Simulation summary

Ca3SiO5 in I4/mcm
functional: MVS
computed band gap: 4.93 eV

CaRhSe3 in Cmcm, +2% biaxial strain in the (001) plane, other dimensions held
functional: DFT (PBEsol)
computed band gap: 0.00 eV

Cu<sub>2</sub>BiScSe<sub>4</sub> in Pmm2
functional: hybrid DFT (HSE06)
computed band gap: 1.17 eV

In<sub>2</sub>GaAs<sub>3</sub> in Immm
functional: hybrid DFT (HSE06)
computed band gap: 0.00 eV

ScBiSb2S3Te3 in Pm
functional: MN12-SX
computed band gap: 0.95 eV

Zn2V2Se3S3 in Pm
functional: DFT (r2SCAN)
computed band gap: 0.00 eV

Zn2CdO3 in Cmc21
functional: HSE06@PBE
computed band gap: 1.87 eV

rhombohedral perovskite LaCuO<sub>3</sub>, +2% uniaxial strain along [11-20]
functional: PBEsol+D3(BJ)
computed band gap: 0.00 eV

MnGa4 in Im-3m, +3% shear strain between [110] and [001]
functional: hybrid DFT (HSE06)
remark: not the ground state
computed band gap: 0.00 eV
observed: unstrained MnGa4 (Im-3m): band gap = 0 eV (a metal, no gap)

Sc<sub>2</sub>Ge<sub>2</sub>O<sub>7</sub> in C2/m, at 9 GPa
functional: DSH
computed band gap: 7.98 eV

Tl2VI5Br in I4mm
functional: DFT (LDA)
computed band gap: 0.00 eV

C<sub>12</sub>H<sub>11</sub>Cl<sub>3</sub>CoN<sub>6</sub> in P-1, at 3 GPa
functional: HSE06+D3(BJ)
computed band gap: 3.66 eV

CS<sub>2</sub> in Pbcn
functional: DD-r2SCANH
computed band gap: 5.63 eV

Ga<sub>5</sub>Al<sub>2</sub>As<sub>5</sub>Sb<sub>2</sub> in R3m
functional: r2SCAN+rVV10
computed band gap: 0.00 eV

ZnPb<sub>4</sub>Te<sub>2</sub>Se<sub>3</sub> in Cm
functional: hybrid DFT (HSE06)
computed band gap: 0.99 eV

TaMoRu3Co3 in P-4m2
functional: DFT (r2SCAN)
computed band gap: 0.00 eV